Calculated properties

tetragonal thallium monosulfide [No. 140] by GGA-PBEsol => volume 25.3 A^3/atom [experiment: volume 25.76 Å³/atom (diffraction)]
hexagonal ordered Ta$_{0.5}$Nb$_{0.5}$N [No. 187] by PET-OMAD-S (machine-learned potential) => volume 10.4 A^3/atom
hexagonal NbCrAlC [No. 187] by GGA-PBEsol => volume 12.6 A^3/atom
rhombohedral LiInAg$_6$O$_4$ [No. 166] by GGA-PBEsol => volume 17.9 A^3/atom
B2 ScCu by r²SCAN => volume 16.9 A^3/atom [experiment: volume 17.26 Å³/atom (diffraction)]
rhombohedral Ga$_4$BAs$_5$ [No. 160] by GGA-PBE => volume 22.1 A^3/atom
trigonal CrFe$_2$ [No. 164] by GGA-PBEsol => volume 10.9 A^3/atom
tetragonal Ni$_4$Fe$_3$Pt [No. 139] by EAM (force field) => volume 11.2 A^3/atom
hexagonal titanium [No. 191] by SevenNet-l3i5 (machine-learned potential) => volume 17.0 A^3/atom [experiment: Ti (P63/mmc): volume 17.64 Å³/atom (diffraction)]
tetragonal ordered Sc$_{0.5}$In$_{0.5}$N [No. 123] by PW91 => volume 12.3 A^3/atom
Sb4S3Se3 [Pm] by PET-MAD-S 1.6+D3(BJ) (machine-learned potential) => volume 26.5 A^3/atom
hexagonal CdCaPCl [No. 187] by GGA-PBE => volume 27.7 A^3/atom